Calculated properties

According to r²SCAN+rVV10, hexagonal TlLuZr₂S₆ [No. 193] has a crystal density of 4.54 g/cm^3, a formation energy with respect to competing phases of 24 meV per atom and a cohesive energy E_c of 5.47 eV atom⁻¹.
According to r2SCAN, ZrSiO4 [I41/amd] has a crystal density of 4.63 g/cm^3, a formation energy with respect to competing phases of -41 meV per atom and a cohesive energy E_c of 7.02 eV atom⁻¹. Experiment gives it a density of 4.7 g/cm³ (α).
At the r²SCAN+rVV10 level, orthorhombic RuOF₃ [No. 63] shows a highest magnetic moment on any atom of 1.15 Bohr magnetons, a saturation magnetization of 0.00 T and an energy of the lowest non-ferromagnetic order relative to the ferromagnetic state of -176.9 meV per magnetic atom.
At the r²SCAN+rVV10 level, BiAl4Se5 [P1] shows a crystal density of 4.54 g/cm^3, a formation energy with respect to competing phases of 83 meV per atom and a cohesive energy E_c of 3.85 eV atom⁻¹.
At the optB86b-vdW level, hexagonal KCaAs [No. 194] shows an E_f of -0.85 eV atom⁻¹.
According to r2SCAN, orthorhombic FeCo₂B [No. 62] has an E_f of -0.18 eV atom⁻¹.
According to r²SCAN+rVV10, monoclinic SbAsTeS [No. 11] has a V/N of 27.7 Å^3/atom.
According to r²SCAN+U, Ni2TeO6 [P312] has an E_f of -1.04 eV atom⁻¹.
According to r2SCAN, cubic Sr₂AuAs [No. 225] has an E_f of -1.11 eV atom⁻¹.
According to PBE, tetragonal BaSnAs₂ [No. 122] has a calculated VBM–CBM gap of 0.31 eV.
According to PBE, Heusler Rh₂MnPb has a highest magnetic moment on any atom of 3.88 Bohr magnetons, a saturation magnetization of 0.86 T, an abs(P(E_F)) of 29 % and an energy of the lowest non-ferromagnetic order relative to the ferromagnetic state of 58 meV per magnetic atom. In the lab, it shows a net moment of 1.03 μB/atom.
According to HSEsol, triclinic CsBi₂Br₇ [No. 2] has a calculated VBM–CBM gap of 3.31 eV.